Calculated properties

intermetallic AuCuIn(001) slab in Cmcm, 9.1 Å film by DFT (PBE) -> WF 4.46 eV
beta-tin silicon(001) slab, 10.6 Å film by DFT-LDA (remark: doubtful: it includes the strain energy of another functional's geometry) -> surface energy 1.02 J/m^2; vs measured: Si (Fd-3m): surface energy = 1.24 J/m²
ordered Sb₂Se₁.₅Te₁.₅ in C2/m by PBE+D3(BJ) -> unit-cell parameter a 19.47 Å, unit-cell parameter b 4.151 Å, unit-cell edge length c 7.189 Å, ρ 6.371 g/cm3, average nearest-neighbour interatomic distance 2.892 Å, lattice parameter β (conventional cell) 96.79 degrees
germanium triphosphide(101̄1) slab in R3̄m, 10.3 Å film by DFT (PBEsol) -> surface energy 0.57 J/m^2
Co3NiSi8 in Cmmm by DFT-LDA -> DOS within ~0.4 eV of EF 0.250 states/eV per atom
silver(110) slab, 8.5 Å film by rSCAN (remark: doubtful: it includes the strain energy of another functional's geometry) -> surface energy 1.04 J/m^2; vs measured: Ag (Fm-3m): mean surface energy = 1.14 J/m² (crystal-vapour)
ordered Zr₀.₅Ti₀.₅N(112̄0) slab in R3̄m, 9.3 Å film by DFT-LDA -> average nearest-neighbour interatomic distance 2.073 Å, film thickness t from the outermost nuclear positions 7.604 Å, shortest interatomic distance 1.959 Å
TiNbMn2Fe2 in Cmc21 by DFT (PBEsol) -> DOS within ~0.4 eV of EF 1.377 states/eV per atom
copper tin oxide Cu₃Sn₄O₁₂ in Im3̄, germanium at the tin position, 12.5% Ge by r2SCAN meta-GGA -> unit-cell parameter a 7.545 Å, mean dopant–neighbour distance over the 6 closest atoms 1.931 Å, per-atom volume change ΔV/V0 -2.136 %
intermetallic Sr₂In₂GaPb in P3m1, neutral indium vacancy defect (next to 3 Pb), 24-atom cell, from the pure elements by MACE-MPA-0 (machine-learned potential) -> E_form 0.39 eV
InSc2AlN4 in P-4m2, neutral Al vacancy, 32-atom cell by HSE06 hybrid DFT -> theoretical E_LUMO − E_HOMO 0.000 eV
ordered Ge₀.₂₅Si₀.₇₅ in C2/m, neutral silicon interstitial, 32-atom cell, Ge-rich by SCAN (remark: doubtful: it includes the strain energy of another functional's geometry) -> E_form 4.29 eV
AsN in Cmc21, sheet, 3 layers by DFT-LDA -> theoretical band gap Eg 1.39 eV
ordered Ga₀.₂₅Al₀.₇₅P₀.₇₅As₀.₂₅ in Cm, magnesium at the gallium position, under -1% of biaxial strain in the (001) plane (on the ordered crystal's own axes), 1 in 4 by DFT (PBEsol) -> unit-cell parameter a 12.80 Å, unit-cell parameter b 3.861 Å, unit-cell edge length c 6.841 Å, mean dopant–neighbour distance over the 4 closest atoms 2.491 Å, per-atom volume change ΔV/V0 0.742 %
antimony telluride in R3̄m, free-standing 2D crystal, 3 layers by r2SCAN+rVV10 -> electron affinity 4.30 eV
intermetallic ThNi, (100)-oriented film, about 14 Å thick by r2SCAN meta-GGA -> theoretical band gap Eg 0.00 eV
beta-gallium selenide in P6₃/mmc, free-standing 2D crystal, 2 layers by HSE06 hybrid DFT -> theoretical Eg (direct) 2.422 eV; vs measured: bulk GaSe (P63/mmc): smallest direct gap = 1.97 eV (powder, diffuse reflectance)
CrIBr2, sheet by vdW-DF2 -> maximum local spin moment 2.896 Bohr magnetons
Na₂La₂Sb₂O(100) slab in Imm2, 9.4 Å film by DFT (PBE) -> VBM depth below vacuum 3.15 eV
Ga₂AlP₂As(010) slab in Imm2, 3.9 Å film by DFT (PBE) -> electron affinity 3.67 eV
β-gallium(II) sulfide, free-standing 2D crystal, 2 layers by HSE06@PBE -> theoretical band gap Eg 2.79 eV; vs measured: GaS (hexagonal layered, P63/mmc): optical gap = 3.02 eV (few layers, film, 2 layers, UV-visible absorption spectroscopy)
intermetallic SnAl₂(112̄0) slab in P6₂22, 11.2 Å film by PBE+D3(BJ) (remark: doubtful: it includes the strain energy of another functional's geometry) -> surface energy 0.74 J/m^2
thallium monoselenide(101) slab in I4/mcm, 10.3 Å film by DFT (PBE) (remark: doubtful: it includes the strain energy of another functional's geometry) -> surface energy 0.26 J/m^2
alpha-iron(111) slab, 5.6 Å film by DFT (PBEsol) -> surface energy 3.24 J/m^2; vs measured: Fe (Im-3m): mean surface energy = 2 J/m²
Ti5SiN8 in I-4, neutral Li interstitial, 28-atom cell, from the pure elements by revTPSS (remark: doubtful: it includes the strain energy of another functional's geometry) -> E_form -0.43 eV
ordered Pb₂Hf₀.₅Ti₀.₅SnO₆ in I4mm by PBEsol+U (remark: doubtful: it includes the strain energy of another functional's geometry) -> Pb₂TiSnO₆–Pb₂HfSnO₆ mixing energy (P4mm endmembers as reference) 0.132 meV/atom
Ga₃Al₃N₅P in P3m1, neutral nitrogen interstitial, 36-atom cell by DFT (PBEsol) -> DOS within ~0.4 eV of EF 0.079 states/eV per atom
NiVTe4 in P21/m, (010) surface, 7.2 Å film by DFT (PBEsol) -> VBM depth below vacuum 4.68 eV
MgAg2Cd in Fm-3m, (110) surface, 4.7 Å film by DFT-LDA -> WF 4.01 eV
gallium aluminum phosphide Ga₂AlP₃ in I4̄m2, (100) facet, 7.7 Å film by PBEsol+D3(BJ) (remark: doubtful: it includes the strain energy of another functional's geometry) -> surface energy 1.19 J/m^2
scandium indium oxide ScInO₃ in R3̄, (101̄1) facet, 13.2 Å film by DFT-LDA -> electron affinity 4.02 eV
ordered AlP₀.₆As₀.₄(112̄0) slab in R3m, 7.9 Å film by r2SCAN meta-GGA -> electron affinity 4.26 eV